Simulation summary

rhombohedral Au<sub>2</sub>InSnSb<sub>2</sub> [R3m, No. 160], -0.75% uniaxial strain along [0001] / GGA-PBE / mean transverse strain ε<sub>trans</sub> 0.348 %
hexagonal K<sub>2</sub>Te [P6<sub>3</sub>/mmc, No. 194] / r²SCAN+rVV10 / V/N 37 Å³ per atom; vs observed: K2Te (Fm-3m): volume 45.15 Å³/atom (diffraction)
tetragonal NaNbO3 [P4/mbm], +1% biaxial strain in the (110) plane / GGA-PBEsol (remark: doubtful) / reciprocal of the direction-averaged inverse hole effective mass 1.631 m0
CsCl-type RuAl / DFT-LDA / N(E) within ~0.2 eV of E<sub>F</sub> 0.757 states/eV per atom / Fermi-surface average of v<sub>F</sub> 5.803 10⁵ m/s / isotropic shear modulus μ (Hill approximation) 118.0 GPa / Young's modulus (Voigt–Reuss–Hill average) 302.8 GPa / elastic constant C<sub>11</sub> 353.8 GPa / elastic constant C<sub>12</sub> 171.3 GPa; vs observed: shear modulus 106 GPa (polycrystal, experimental column of Table 8), Young's modulus 271 GPa (polycrystal, experimental column of Table 8)
h-BN [P63/mmc], -3% biaxial strain in the (0001) plane / rev-vdW-DF2 / calculated band gap 3.7 eV; vs observed: unstrained BN (hexagonal, P63/mmc): band gap 6.4 eV (approximate)
Fe2P-type BaCl<sub>2</sub> / PBE+D3 / V/N 30 Å³ per atom; vs observed: BaCl2 (Fm-3m): volume 32.95 Å³/atom (diffraction)
monoclinic TaSbO<sub>5</sub> [Pm, No. 6], +3.6% uniaxial strain along [010], other dimensions held / MACE-MPA-0 (machine-learned potential) (remark: doubtful) / E<sub>strained</sub> − E<sub>unstrained</sub> 30.50 meV/atom / σ (uniaxial, tension positive) 17.80 GPa
rhombohedral Sc<sub>3</sub>InYN<sub>5</sub> [R3m, No. 160] / SevenNet-0 (machine-learned potential) / isotropic shear modulus μ (Hill approximation) 88.37 GPa / Young's modulus (Voigt–Reuss–Hill average) 227.3 GPa / elastic constant C<sub>11</sub> 308.4 GPa / elastic constant C<sub>12</sub> 124.9 GPa / elastic constant C<sub>13</sub> 107.9 GPa / elastic constant C<sub>33</sub> 296.5 GPa
trigonal HfSnS<sub>2</sub>Se<sub>2</sub> [P3m1, No. 156], -1.5% biaxial strain in the (0001) plane / PBE+D3(BJ) (remark: doubtful) / relative permittivity ε<sub>r</sub> (electronic contribution, averaged over directions) 10.17 / long-wavelength refractive index n<sub>∞</sub> averaged over polarisation directions 3.189
orthorhombic ordered FeAs<sub>0.5</sub>Sb<sub>0.5</sub> [Amm2, No. 38] / PET-OMat-S (machine-learned potential) (remark: without LO-TO splitting) / highest Γ-point phonon frequency 271 cm-1
Mn5FeSi2 [Amm2] / GGA-PBEsol (remark: doubtful: it relaxed to a cell whose proportions differ from the given one's by over 8%) / V/N 11 Å³ per atom
monoclinic PdNi<sub>2</sub>ZnSb<sub>4</sub> [P2/m, No. 10], -1.5% biaxial strain in the (100) plane / GGA-PBE / V/N 20 Å³ per atom
zinc-blende SiGe [F-43m] / PET-OMAD-S (machine-learned potential) / incompressibility 77 GPa
orthorhombic RuVO<sub>4</sub> [Cmmm, No. 65], on the lattice of RuNbO4 / GGA-PBEsol / mean nearest-neighbor separation 1.981 Å / avg. NN distance at the V site (6 neighbors) 1.983 Å
bcc Nb / MS2 / V/N 18 Å³ per atom; vs observed: volume 17.98 Å³/atom (diffraction)
trigonal LaYSc<sub>2</sub>O<sub>6</sub> [P-3m1, No. 164], +3% biaxial strain in the (10-10) plane / RPBE / calculated band gap 3.3 eV
tetragonal ordered Cs<sub>0.25</sub>Rb<sub>0.75</sub>Au [P4/mmm, No. 123], P4/mmm order with 50% unlike pairs / r2SCAN meta-GGA / V/N 36 Å³ per atom
FeCoNiPt [P4/mmm] / GGA-PBEsol / N(E) within ~0.2 eV of E<sub>F</sub> 0.827 states/eV per atom / spin polarisation of the electronic states near the Fermi level -58.53 % / maximum site-projected spin moment 2.830 μB
trigonal LiInS<sub>2</sub> [P3m1, No. 156] / DFT-LDA / V/N 22 Å³ per atom; vs observed: LiInS2 (Pna21): volume 22.43 Å³/atom (diffraction)
orthorhombic Pd<sub>5</sub>Al<sub>3</sub> [Pbam, No. 55], -1.5% biaxial strain in the (010) plane / PET-OMat-S (machine-learned potential) / E<sub>strained</sub> − E<sub>unstrained</sub> 5.083 meV/atom / average of the two in-plane principal stresses (tension taken as positive) -3.707 GPa
PbSi3C2Ge2 [Cmm2], -1% uniaxial strain along [001] / r2SCAN meta-GGA / N(E) within ~0.2 eV of E<sub>F</sub> 0.254 states/eV per atom / E<sub>strained</sub> − E<sub>unstrained</sub> 0.605 meV/atom / σ (uniaxial, tension positive) -1.227 GPa
hexagonal ordered FeSe<sub>0.5</sub>Te<sub>0.5</sub> [P-6m2, No. 187] / revPBE (remark: doubtful) / V/N 18 Å³ per atom
tetragonal CuPbP<sub>2</sub> [I-42d, No. 122] / GGA-PBE / D<sub>calc</sub> 6.018 g cm⁻³ / mean nearest-neighbor separation 2.381 Å / length of lattice vector a 5.650 Å / lattice constant c 11.50 Å / avg. NN distance at the Pb site (4 neighbors) 2.669 Å
Pb2ZrNbO6 [Fm-3m] / SevenNet-l3i5 (machine-learned potential) / ΔH<sub>f</sub> -2.2 eV atom⁻¹
hexagonal NbP [P6<sub>3</sub>/mmc, No. 194] / DFT-LDA (remark: doubtful: it includes the strain energy of another functional's geometry) / ΔE relative to I41md 522.1 meV/atom
GaInN2 [P4/mmm] / PET-OMat-S (machine-learned potential) / ΔH<sub>f</sub> 0.2 eV atom⁻¹
TiNi2Ag [Fm-3m] / EAM (force field) / V/N 14 Å³ per atom
tetragonal FeRu [P4/mmm, No. 123], -1% uniaxial strain along [100] / GGA-PBE (remark: doubtful) / softest optical mode frequency at q = 0 (negative if unstable) 118.9 cm-1
tetragonal CaPbTe<sub>2</sub> [P4/mmm, No. 123], +1.6% biaxial strain in the (001) plane / GGA-PBE (remark: without LO-TO splitting) / highest Γ-point phonon frequency 146 cm-1
fluorite TiO<sub>2</sub> [Fm-3m, No. 225] / GGA-PBEsol / isotropic shear modulus μ (Hill approximation) 87.66 GPa / Young's modulus (Voigt–Reuss–Hill average) 237.3 GPa / elastic constant C<sub>11</sub> 634.5 GPa / elastic constant C<sub>12</sub> 88.49 GPa / elastic constant C<sub>44</sub> 30.74 GPa; vs observed: TiO2 (phase not stated): shear modulus 111.5 GPa (ceramic, pore-free), Young's modulus 280 GPa (typical, dense ceramic)
trigonal Co<sub>2</sub>Pd [P-3m1, No. 164], -0.75% uniaxial strain along [0001] / GGA-PBE / magnetic moment 1.3 μB per atom
monoclinic ordered Ga<sub>0.5</sub>Al<sub>0.5</sub>As [Cm, No. 8], +2% biaxial strain in the (001) plane, other dimensions held / r2SCAN meta-GGA / mean nearest-neighbor separation 2.478 Å / minimum distance from Al to its nearest neighbors 2.475 Å / maximum first-shell bond length around aluminum 2.502 Å